Simulation summary

Formula; Symmetry; Case; measured; Method; Remark; Result
tetragonal lead(II) titanate; -; +2.4% equibiaxial strain in (100); unstrained PbTiO3 (tetragonal perovskite, P4mm): highest zone-centre phonon = 626.8 cm⁻¹ (ceramic, 300 K, unpolarised Raman); DFT (PBE); without LO-TO splitting; highest Γ-point phonon frequency 764 cm⁻¹
InGa2Al2P5; No. 44; -1.2% equibiaxial strain in (010); -; GFN1-xTB (tight binding); -; V/N 22.3 Å³/atom